Simulation summary

Q: What does r2SCAN give for BaCdOS (space group Cmcm, #63)?
A: The V/N is 22 Å^3/atom.

Task: estimate the r2SCAN result for copper zinc oxide (Cu2ZnO4) (space group Fd-3m, #227).
Answer: largest site-resolved magnetic moment 1.03 μ_B, saturation magnetic polarisation J_s 0.66 T and min(E_non-FM) − E_FM 4 meV per magnetic atom

Task: estimate the constrained RPA (on r2SCAN's bands without spin) result for HO2RaV (space group Cmcm, #63) (bands: r2scan).
Answer: constrained-RPA on-site interaction U for the frontier d manifold 3.1 eV, cRPA Hund's coupling J for the frontier d bands 0.35 eV, U/W (cRPA, frontier d bands) 0.92 and interionic electron-transfer cost normalised to the hopping-induced spread of the orbitals 1.69

Task: estimate the HSE06 result for lithium aluminum selenide (LiAlSe2) (space group P212121, #19).
Answer: calculated band gap 4.0 eV
In experiments on LiAlSe2 (Pna21), the band gap is 3.6 eV (powder, optical band gap).

Q: What does r2SCAN give for Cs2F6S (space group P4mm, #99)?
A: The ρ is 3.75 g/cc, the energy relative to the most stable decomposition products is 65 meV atom⁻¹ and the cohesion energy is 3.30 eV/atom.

Q: What does r2SCAN give for chromium beryllium boride (CrBeB) (space group Pnma, #62)?
A: The calculated band gap is 0.0 eV.

Q: What does r2SCAN+U give for B2BiFeO6 (space group R-3, #148)?
A: The V/N is 11 Å^3/atom.

Q: What does r2SCAN give for the Th-Mn-Os compound Th2Mn3Os (space group P63/mmc, #194)?
A: The largest site-resolved magnetic moment is 3.59 μ_B, the saturation magnetic polarisation J_s is 0.00 T, the magnitude of the spin polarisation of the Fermi-level density of states is 0.0 % and the min(E_non-FM) − E_FM is -106.7 meV per magnetic atom.

Task: estimate the r2SCAN result for the Lu-Co-Ga compound Lu2CoGa8 (space group P4/mmm, #123).
Answer: V/N 17 Å^3/atom

Task: estimate the r2SCAN+rVV10 result for lithium gallium iodide (Li3GaI6) (space group C2/m, #12).
Answer: net magnetization 0.0 Bohr magnetons per atom

Q: What does r2SCAN+rVV10 give for cesium mercury manganese chloride (CsHgMnCl5) (space group Imma, #74)?
A: The net magnetization is 0.0 Bohr magnetons per atom.

Q: What does HSE06 give for Tl2HgO2 (space group C2/m)?
A: The calculated band gap is 1.9 eV.